SrPd2BiP (I4mm), (110) surface, 8.9 Å film; r2SCAN+rVV10 (remark: doubtful: the cells may differ in a second way, such as a distortion that only some of them made, so their differences needn't come from the stated change); work function 3.70 eV
In$_2$Ga$_3$Sb$_5$ (Cm), V$_{\mathrm{Ga}}^{0}$ (site 2 of 3), periodic cell with 30 atoms; PBEsol+D3(BJ) (remark: doubtful: the moment doesn't fit the electron count, so bands are partly filled on this k-mesh); net spin moment of the cell 1.195 μB; largest spin moment on one atom 0.175 μB
SnZrTeSSe$_2$, nanosheet; optB88-vdW; density of states within about 0.4 eV of the Fermi level 0.190 states/eV per atom
Ga3AlSb4 (Pm), In substituting for Al (site 1 of 2), 1 in 4; PBE+D3(BJ) (remark: doubtful: it includes the strain energy of another functional's geometry); substitution energy 0.15 eV
Bi5SbSeTe8 (Cm); PET-OMat-S+D3(BJ) (machine-learned potential) (remark: without LO-TO splitting); top optical phonon 151 cm-1
LiC (Immm); HSE06 hybrid DFT; computed band gap 4.59 eV
SrSc2ZrO6 (Pmc21), neutral O vacancy (site 4 of 4), 40-atom cell; HSEsol; computed widest gap near the Fermi level 3.312 eV; computed gap between filled and empty levels 1.687 eV
WMoO$_6$ (P4mm), N$_{\mathrm{O}}$ (next to 1 W), N doping level: 8.33%; DFT (PBEsol); lattice constant a 5.322 Å; lattice constant c 3.967 Å; mean distance from the doped site to its nearest neighbour 1.808 Å; change in volume per atom 0.763 %
Pt3TeSSe4 (Cm), (010)-oriented surface, d_slab = 5.7 Å; r2SCAN meta-GGA; work function 5.47 eV
Pd$_2$HgCoO$_4$ (C2/m); PET-OMAD-S (machine-learned potential); shear modulus (Hill average) 43.49 GPa; Young's modulus (Hill average) 117.7 GPa
GaAl$_4$As$_3$Sb$_2$ (R3m); rSCAN; hole mass (harmonic mean over directions) 0.200 m_e
zircon-type scandium arsenate (I4$_1$/amd); DFT (PBEsol); energy of formation -2.33 eV/atom
TiMoSi$_2$ (P2$_1$/m); DFT (PBEsol); density of states within about 0.2 eV of the Fermi level 0.551 states/eV per atom
HfWO$_4$ (Cmmm), (010) surface, d$_{slab}$ = 13.9 Å; r2SCAN meta-GGA; density of states within about 0.2 eV of the Fermi level 0.691 states/eV per atom
ScInN$_2$ (R-3m); MACE-MPA-0 (machine-learned potential) (remark: without LO-TO splitting); top optical phonon 495 cm-1
BiSbSe2Te (Cm); PBE0@PBE; computed widest gap near the Fermi level 1.507 eV; computed gap between filled and empty levels 1.507 eV; vs lab value: BiSbSe2Te (tetradymite solid solution, R-3m): band gap = 0.3 eV (77 K, scanning tunneling spectroscopy)
GaAl$_3$ (P2$_1$/m), (100) surface, d$_{slab}$ = 19.9 Å; DFT (PBEsol) (remark: doubtful: it includes the strain energy of another functional's geometry); surface energy 0.88 J/m2
Mg3H2Cl4 (I4/mmm), (100) surface, 14.6 Å film; DFT (PBEsol); ionization energy 7.34 eV
CdZn$_3$O$_4$ (Pm); revPBE+D3(BJ); volume 13.2 Å³/atom
TaWMo (Amm2); WC (remark: doubtful: it includes the strain energy of another functional's geometry); energy of formation -0.12 eV/atom
CsLiBr$_2$ (P4/nmm); r2SCAN meta-GGA; shear modulus (Hill average) 6.77 GPa; Young's modulus (Hill average) 17.84 GPa; elastic constant C11 26.20 GPa; elastic constant C12 22.37 GPa; elastic constant C13 4.57 GPa; elastic constant C33 31.99 GPa
NaZnAs (P4/nmm), Zn$_{\mathrm{i}}^{0}$, 24-atom simulation cell, with respect to the elemental phases; r2SCAN meta-GGA; defect formation energy 2.60 eV
Sr$_2$CaMgF$_8$ (I4/mmm); DFT (PBE); hole mass (harmonic mean over directions) 2.321 m_e; highest zone-centre vibration of the computed cell 382.4 cm⁻¹
Ba3TaTi2O9 (P-3m1), neutral Ba vacancy (site 1 of 2), 30-atom cell; DFT (PBE); mean outward shift of the defect site's first shell of neighbours 0.028 Å; largest shift of a host atom 0.248 Å